DFT results

InTi2OTe2 (No. 123); r²SCAN; volume 23 Å^3/atom
Sr2IrSi (No. 38); r2SCAN+rVV10; volume 27 Å^3/atom
Li18Hf8TiN18 (No. 164); r2SCANh; volume 10 Å^3/atom
YAlI6 (Fdd2); r2SCAN+rVV10; volume 39 Å^3/atom
Li3BiZn2O6 (No. 12); r²SCAN; volume 10 Å^3/atom
RbGe4Nb16Te16 (No. 12); r2SCAN+rVV10; volume 27 Å^3/atom
Ac2SbN (No. 129); r2SCAN+rVV10; volume 30 Å^3/atom
Fe3Al3Si2 (No. 52); r²SCAN; volume 12 Å^3/atom
MgHg3S4 (No. 215); r2SCAN+rVV10; volume 25 Å^3/atom
NaGdCu8Mg2Si4Te4Se12 (No. 6); r²SCAN; volume 24 Å^3/atom
TiPt2Cd (No. 139); r²SCAN; volume 16 Å^3/atom
HgWSe2 (No. 194); r2SCAN+rVV10; volume 23 Å^3/atom
Ba4Cu2MgScO5Te2F (No. 129); HSE06+D3; volume 18 Å^3/atom
Cs3Nb9Sb7 (No. 187), no spin; r2SCAN+rVV10; volume 28 Å^3/atom
Zr3Ir3GaSi2 (No. 189); GGA-PBEsol; volume 16 Å^3/atom
Na4InO (No. 216); r²SCAN; volume 24 Å^3/atom
KTaTeO6 (No. 76); HSE; volume 15 Å^3/atom
La3GaN (No. 74); r²SCAN; volume 26 Å^3/atom
Al2Se3 (Cmc21); r²SCAN; volume 26 Å^3/atom [measured: Al2Se3 (Cc): volume = 24.63 Å³/atom (diffraction)]
CoPt (No. 194); r²SCAN; volume 13 Å^3/atom [measured: CoPt (P4/mmm): volume = 13.34 Å³/atom (diffraction)]
YHf2N3 (No. 186); GGA-PBEsol; volume 12 Å^3/atom
kesterite Cu2ZnSnSe4; HSE; volume 23 Å^3/atom [measured: Cu2ZnSnSe4 (I-42m): volume = 22.93 Å³/atom (diffraction)]
LiAgB2S4 (No. 82); r²SCAN; volume 16 Å^3/atom
fergusonite YNbO4; r²SCAN; volume 12 Å^3/atom [measured: volume = 12.36 Å³/atom (diffraction)]
RuIr3Sb3Te2S3 (No. 146); r2SCAN+rVV10; volume 19 Å^3/atom
Ba2LaAlO5 (No. 57); HSE; volume 16 Å^3/atom
Zr3O2 (No. 164); r²SCAN; volume 14 Å^3/atom
Rh2TlAs2 (P4/nmm); r²SCAN; volume 19 Å^3/atom
Tl3Ru4O14 (No. 5); r²SCAN; volume 13 Å^3/atom
Tl2WO4 (No. 70); r2SCAN+rVV10; volume 20 Å^3/atom
Ba15V32O77(AsO3)2(SeO3)15 (No. 6); r²SCAN; volume 14 Å^3/atom
TbS2 (No. 14); HSE; volume 20 Å^3/atom